Simulation summary

| Crystal | Space group | System | Theory | Remark | Result | experiment |
|---|---|---|---|---|---|---|
| VP | I41md | - | LDA | - | V/N 12.7 A^3/atom | VP (P63/mmc): volume = 13.62 Å³/atom (diffraction) |
| MgO2Zn | P3m1 | (0001) in-plane biaxial strain of -2% | r2SCAN | - | energy relative to the unstrained structure 6.871 meV per atom; average in-plane stress (tensile positive) -4.660 GPa | - |
| Au2Cu2InSn | I4mm | - | vdW-DF2 | - | E_form -0.06 eV per atom | - |
| Al4As2InP3 | R3m | under 3 GPa | r2SCAN | - | V/N 21.7 A^3/atom | - |
| Co2NiSi2 | P3m1 | keeping the NiCo2Ge2 lattice | r2SCAN | - | phonon-limited in-plane resistivity ρab at 300 K 19.43 micro-ohm cm; c-axis resistivity due to electron-phonon scattering at 300 K 35.30 micro-ohm cm; λe-ph 0.304; conduction-electron mean free path at 300 K 5.422 nm | - |
| I4Na2Sr | C2/m | - | PBEsol | - | hole effective mass (harmonic mean over directions) 1.697 m_0; shear modulus (VRH average) 4.99 GPa; Young's modulus E in the Hill approximation 13.18 GPa; Poisson's ratio (Hill) 0.321; aggregate compressional wave velocity VP 2.208 km/s | - |
| Ge2MgO5 | Cmcm | - | PET-OMat-S+D3(BJ) (machine-learned potential) | - | shear modulus (VRH average) 74.34 GPa; Young's modulus E in the Hill approximation 194.0 GPa; Poisson's ratio (Hill) 0.305; aggregate compressional wave velocity VP 7.448 km/s; aggregate shear-wave velocity VS 3.946 km/s; Debye temperature from elastic wave velocities 593.1 K | - |
| CsIr3Rb2S6 | Cm | - | optB88-vdW | doubtful: it includes the strain energy of another functional's geometry | E_form -0.84 eV per atom | - |
| InSb (indium monoantimonide) | - | under 2 GPa | HSE06 | - | theoretical VBM–CBM gap 0.57 eV | InSb (cubic, F-43m) at ambient pressure: band gap = 0.18 eV (300 K) |
| Be2SSe | I-42d | - | HISS | - | theoretical Eg (direct) 4.123 eV | - |
| MgCdO2 | R-3m | - | r2SCAN | - | V/N 11.2 A^3/atom | - |
| CuInSO | C2/m | - | r2SCAN | - | average distance between each O atom and its closest neighbour 1.839 angstrom; average distance between each S atom and its closest neighbour 2.099 angstrom | - |
| NiSi2Zr2 | Immm | - | BEEF-vdW | - | electronic density of states near the Fermi level (within about 0.2 eV) 0.726 states/eV per atom | - |
| Au2BaO4 | I4_1/a | uniaxial [001] strain of +2.4% | WC | - | energy relative to the unstrained structure 4.250 meV per atom; σ_uniaxial (tensile > 0) 3.821 GPa | - |
| InNZr2 MAX phase | - | uniaxial [0001] strain of -0.75% | HSE06 | - | theoretical VBM–CBM gap 0.00 eV | - |
| BaSnSrTe3 | C2/m | - | PBEsol | - | V/N 36.6 A^3/atom | - |
| Lu5YO9 | P31m | - | r2SCAN | - | E_form -3.80 eV per atom | - |
| Ir2ZnZr | P4/mmm | (110) in-plane biaxial strain of +0.75% | r2SCAN | - | lowest zone-centre optic mode frequency (negative when imaginary) 117.0 cm^-1 | - |
| AuKSSe | Pmc2_1 | - | r2SCAN | - | mass density 5.463 g/cm³; ⟨dNN⟩ 2.647 angstrom; lattice parameter a 3.601 angstrom; lattice parameter b 7.672 angstrom; c 7.637 angstrom; average distance between Se and its 2 nearest neighbours 2.473 angstrom | - |
| As2LaNi2 | P-3m1 | - | AM05 | - | E_form -0.74 eV per atom | - |
| AgCuIn2Se2Te2 | P1 | +1.5% shear deformation between [010] and [100] | PBEsol+D3 | - | energy relative to the unstrained structure 0.431 meV per atom; shear stress τ 0.322 GPa | - |
| LiRuF6 | P312 | +3% biaxial strain in the (11-20) plane | r2SCAN+D3(BJ) | - | magnetic moment 0.38 μB/atom | - |
| Li2NaO4Ta | C2/m | - | r2SCAN+D3(BJ)-ATM | doubtful | hole effective mass (harmonic mean over directions) 1.292 m_0 | - |
| Nb3V | Fm-3m | - | MACE-MPA-0 (machine-learned potential) | - | elastic constant C11 236.6 GPa; elastic constant C12 111.2 GPa; elastic constant C44 -5.57 GPa | - |